Computed values

Formula; Symmetry; Case; Theory; Remark; Result; measured
C49 TiSi2; -; -; HSE06 hybrid DFT; -; lowest optical phonon at the zone centre (negative if imaginary) 199.1 cm⁻¹; -
hexagonal Cr2N; -; -; r2SCAN meta-GGA; -; density of states within about 0.2 eV of the Fermi level 0.974 states/eV per atom; -
rhombohedral CsAlSbH; R3m; -; HSE06 hybrid DFT; -; calculated smallest direct gap 2.370 eV; -
tetragonal AgAu2In; P4/mmm; -; RPA@r2SCAN; doubtful: the cell and its end members may not have kept one structure; energy of mixing from Ag3In and Au3In in the Pm-3m structure -44.36 meV/atom; -
rhombohedral VGaO3; R-3; -; DFT (PBEsol); doubtful: the cell is unstable against strain in DFT; "elastic constant C11 -91.62 GPa; elastic constant C12 615.2 GPa; elastic constant C13 166.7 GPa; elastic constant C33 333.0 GPa; elastic constant C44 -77.27 GPa"; -
hexagonal NaYO2; P63/mmc; uniaxially strained by -1% along [11-20]; r2SCAN meta-GGA; -; mean transverse strain 0.203 %; -
orthorhombic Ti2CSi; Pmn21; -; DFT (PBEsol); -; "lowest optical phonon at the zone centre (negative if imaginary) 170.6 cm⁻¹; electron-phonon coupling constant λ 0.340; electrons' mean free path at 300 K 5.962 nm"; -
antiperovskite Ba3SnO; Pm-3m; -; r2SCAN meta-GGA; -; "density 5.548 g/cm³; mean distance to the nearest neighbour 2.961 Å; lattice constant a 5.470 Å; mean distance from the Ba site to its 2 nearest neighbours 2.735 Å"; a = 5.444 Å (single crystal, 295 K, single-crystal XRD)